First-principles data

## MoSSe (P3m1)
LDA (VWN) results
calculated direct band gap: 1.097 eV

## GeBi2Te4 (R-3m)
rev-vdW-DF2 results
unit-cell parameter a: 4.359 Å
cell length c: 41.44 Å
density: 7.313 g cm⁻³
mean distance to the closest neighbouring atom: 3.047 Å
average interlayer distance d: 13.81 Å
observed: a = 4.318, c = 41.217 Å (300 K, powder XRD), density = 7.54 g/cm³ (hexagonal)

## ZrMoTe8 (P422), (100) surface, 13.1 Å film
revPBE results
remark: doubtful: it includes the strain energy of another functional's geometry
specific surface energy: 0.12 J/m^2

## BSbO4(100) surface (I-4), d_slab = 4.8 Å
DFT-LDA results
remark: doubtful: it includes the strain energy of another functional's geometry
specific surface energy: 1.25 J/m^2

## TiNbSi2 (Immm)
SevenNet-l3i5 (machine-learned potential) results
G_H: 21.66 GPa
Young's modulus E in the Hill approximation: 61.91 GPa

## Ga6SeS5, sheet
DFT-LDA results
ΔE_mix vs. isostructural 2D GaSe and 2D GaS: 1.962 meV/atom

## Mn2Cu3(100) surface (C2/m), d_slab = 7.3 Å
GGA-PBEsol results
density of electronic states g(E) within roughly 0.2 eV on either side of the Fermi level: 0.822 states/eV per atom
spin polarization ratio near the Fermi energy: -34.24 %
highest spin magnetic moment among all atomic sites: 3.773 Bohr magnetons

## rutile GeO2, nitrogen on the oxygen site (N_O), 1/16 substitution
BLYP results
calculated width of the largest electronic gap close to E_F: 0.744 eV
calculated occupied-unoccupied gap: 0.744 eV
observed: undoped GeO2 (rutile, P42/mnm): band gap = 4.68 eV (10 K, optical absorption)

## SnGeSi8 (R3m), neutral copper interstitial (Cu_i), 30-atom supercell, referenced to the pure elements
DFT-LDA results
remark: doubtful: it includes the strain energy of another functional's geometry
ΔE_f: 1.38 eV

## ZnGeN2 (R3m), oxygen on the nitrogen site (O_N) (next to 3 Ge and 1 Zn), 1/14 substitution
DFT-LDA results
ΔE_sub: -0.96 eV

## Ti3Sn2Sb2(110) surface (C2/m), d_slab = 8.0 Å
PBE+SOC results
density of electronic states g(E) within roughly 0.2 eV on either side of the Fermi level: 0.928 states/eV per atom

## NbWSe4 (P-3m1), vanadium on the tungsten site, 1/6 substitution
GFN1-xTB (tight binding) results
density of electronic states g(E) within roughly 0.4 eV on either side of the Fermi level: 0.686 states/eV per atom

## TiNiSi2 (Pmmm), tantalum on the titanium site (Ta_Ti), 12.5% Ta doping, +1.5% biaxial strain in the (010) plane ({110} in the parent tetragonal cell)
GGA-PBEsol results
density of electronic states g(E) within roughly 0.4 eV on either side of the Fermi level: 0.511 states/eV per atom

## Pt2GeSi(100) surface (Pmn21), d_slab = 7.3 Å
GGA-PBEsol results
work function φ: 4.87 eV

## PbSn3O4 (Pmm2), isolated sheet, 2 layers thick
PBE+D3(BJ) results
remark: doubtful
electron affinity: 3.79 eV

## TiGeSi(100) surface (Fdd2), d_slab = 3.7 Å
DFT-LDA results
work function φ: 4.06 eV

## Mg5CdO6(100) surface (C2/m), d_slab = 4.6 Å
GGA-PBE results
electron affinity: 3.78 eV

## Ga2S3(110) surface (Imm2), d_slab = 13.7 Å
r²SCAN results
remark: doubtful: it includes the strain energy of another functional's geometry
specific surface energy: 0.47 J/m^2

## TiSi5C6 (P3m1), neutral silicon-on-carbon antisite defect (Si_C) (site 3 of 6), 48-atom supercell, referenced to the pure elements
GGA-PBE results
remark: doubtful: it includes the strain energy of another functional's geometry
ΔE_f: 1.37 eV

## MgCdZn2S4 (P3m1), (11-20) surface, 6.0 Å film
PET-MAD-S 1.6 (machine-learned potential) results
specific surface energy: 0.52 J/m^2

## BiSb3Te6 (Cm), isolated sheet, number of layers: 1
PBE+D3(BJ) results
mean distance to the closest neighbouring atom: 2.857 Å
thickness t measured between outermost atomic centres: 3.920 Å
unit-cell parameter a: 4.291 Å
b-axis lattice constant: 23.89 Å

## BaMn2P2 (I4/mmm), arsenic on the phosphorus site (As_P), 1/10 substitution
GGA-PBEsol results
unit-cell parameter a: 3.758 Å
cell length c: 12.67 Å
⟨d⟩ from the doped site to its 4 NNs: 2.348 Å
relative change in volume per atom: 0.907 %

## WMoS3Se (Cm), isolated sheet, number of layers: 1
PBE+D3(BJ) results
remark: doubtful
VBM depth below vacuum: 5.81 eV

## In2GaAl2P2As3 (Pm)
PET-OMAD-S (machine-learned potential) results
bulk modulus K: 65 GPa